N12-SX gives K2AuAs [Cmcm, #63] a calculated minimum vertical band gap of 1.540 eV.
SevenNet-0 (machine-learned potential) predicts that HfZrV2Sn2 [Cmcm, #63] (remark: doubtful: it relaxed to a cell whose proportions differ from the given one's by over 8%) has a Hill-averaged shear modulus GH of 21.42 GPa, a modulus of elasticity (Hill average) of 59.35 GPa, a highest Gamma-point phonon wavenumber of the calculated cell of 238.4 cm^-1, a mixing energy relative to HfVSn and ZrVSn in the I4/mmm structure of 0.461 meV per atom, a ν_VRH of 0.386 and a polycrystalline longitudinal sound velocity of 3.737 km/s.
r2SCAN+D3(BJ)-ATM+SOC predicts that AgRhS2 [R-3m] has a volume per atom of 19.1 Å3/atom.
r2SCAN+rVV10+SOC predicts that AsScSeTe2 [R-3m, #166] (remark: doubtful: it includes the strain energy of another functional's geometry) has a formation energy from the elements of -0.78 eV/atom.
DFT (PBEsol) gives Zn2GeSiSb4 [I-4, #82] a volume per atom of 27.6 Å3/atom.
hybrid DFT (HSE06) predicts that Li4Pd4Ge [I4/mmm, #139] has a D(E) averaged from about 0.2 eV below to about 0.2 eV above EF of 0.359 states/eV per atom.
MACE-MPA-0 (machine-learned potential) gives CaTiIr2 [P4/mmm, #123] an elastic constant C44 of 42.82 GPa, a ν_VRH of 0.337, a polycrystalline longitudinal sound velocity of 4.353 km/s, an aggregate shear-wave velocity VS of 2.159 km/s and a Debye temperature from elastic wave velocities of 277.3 K.
DFT (PBEsol) gives L12 Pt3In an electrical resistivity at 300 K of 20.0 μΩ cm.
EAM (force field) predicts that TiAg [P4/mmm, #123] has a volume per atom of 17.7 Å3/atom. Experimentally, TiAg (P4/mmm) has a volume of 17.17 Å³/atom (diffraction).
DFT (PBEsol) gives ThCdNAs [R-3m] (+0.75% uniaxial strain along [11-20]) a calculated bandgap energy of 0.41 eV.
DFT (PBEsol) gives Mg2SnO4 (magnesium orthostannate) [Imma, #74] a softest optical mode frequency at q = 0 (negative if unstable) of 108.8 cm^-1.
DFT (PBEsol) predicts that CdHfO3 (cadmium hafnate) [R-3, #148] (ε_biax = +0.8% in the (10-10) plane) (remark: without LO-TO splitting) has a highest phonon wavenumber at q = 0 (without LO–TO splitting) of 635 cm^-1.
LAK predicts that Rh5Al [P4/mmm, #123] has a D(E) averaged from about 0.2 eV below to about 0.2 eV above EF of 1.119 states/eV per atom.
r2SCAN+D3(BJ)-ATM predicts that moganite (silica) [C2/c, #15] has a low-frequency dielectric constant of 4.5. In the lab, SiO2 (amorphous, vitreous silica) shows a static permittivity of 3.8 (293 K).
DFT (PBEsol) predicts that BaAlZn2Ga2 [P-3m1, #164] has a softest optical mode frequency at q = 0 (negative if unstable) of 45.58 cm^-1.
DFT (r2SCAN) predicts that α-quartz GeO2 [P3121] (+3% biaxial strain in the (0001) plane) has a volume per atom of 14.2 Å3/atom. In the lab, unstrained GeO2 (P3221) shows a volume of 13.53 Å³/atom (diffraction).
hybrid DFT (HSE06) gives HfSi3C4 [P-4m2, #115] (cell parameters taken from TiSi3C4) a calculated bandgap energy of 1.29 eV.
DFT (PBEsol) predicts that LaYPt2 [Amm2] has a ν_VRH of 0.362, a polycrystalline longitudinal sound velocity of 3.589 km/s, an aggregate shear-wave velocity VS of 1.667 km/s and a Debye temperature from elastic wave velocities of 196.8 K.
hybrid DFT (HSE06) gives Pb5SnTe6 [C2/m, #12] (ε_biax = +2.25% in the (100) plane) a volume per atom of 35.0 Å3/atom.
rev-vdW-DF2 gives Ag2CdSiSe4 [I-42m, #121] a calculated minimum vertical band gap of 0.333 eV.
DFT (PBEsol) gives Zr3N [P6322] a formation energy from the elements of -1.03 eV/atom.
hybrid DFT (HSE06) predicts that NaBr3 (sodium tribromide) [P-1, #2] has a formation energy from the elements of -0.89 eV/atom.
DFT (PBEsol) predicts that BaNiS3 [P6_3/mmc, #194] has a D(E) averaged from about 0.2 eV below to about 0.2 eV above EF of 0.335 states/eV per atom, an elastic constant C11 of 79.35 GPa, an elastic constant C12 of 26.98 GPa, an elastic constant C13 of 33.06 GPa, an elastic constant C33 of 77.08 GPa and an elastic constant C44 of -7.52 GPa.
HISS gives MgYCu2 [Fm-3m, #225] a softest optical mode frequency at q = 0 (negative if unstable) of 75.36 cm^-1.
DD-RSH-CAM predicts that Al5P3As2 [C2, #5] has a calculated bandgap energy of 2.29 eV.
DFT (PBEsol) predicts that FrRhF6 [R-3] has a formation energy from the elements of -1.88 eV/atom.
rMS-RPBEl gives TaW4Mo [P-3m1, #164] a D(E) averaged from about 0.2 eV below to about 0.2 eV above EF of 0.373 states/eV per atom.
SevenNet-0 (machine-learned potential) gives BaRuNiAs2 [I-4m2] (remark: doubtful: it relaxed to a cell whose proportions differ from the given one's by over 8%) a bulk modulus K of 68 GPa.
DFT (PBEsol) predicts that ScAl2Si [Cmcm, #63] has a softest optical mode frequency at q = 0 (negative if unstable) of 130.4 cm^-1, a λe-ph of 0.386 and an electronic mean free path at T = 300 K of 6.857 nm.
DFT (PBEsol) predicts that Ga4AlP4As [Imm2, #44] has a formation energy from the elements of -0.41 eV/atom.
hybrid DFT (HSE06) gives CdSnGeZnO4 [Pm, #6] (+3% shear deformation between [010] and [001]) a calculated bandgap energy of 1.68 eV.
DFT (PBEsol) predicts that K2Cd2SSe2 [C2/m, #12] has a formation energy from the elements of -0.88 eV/atom.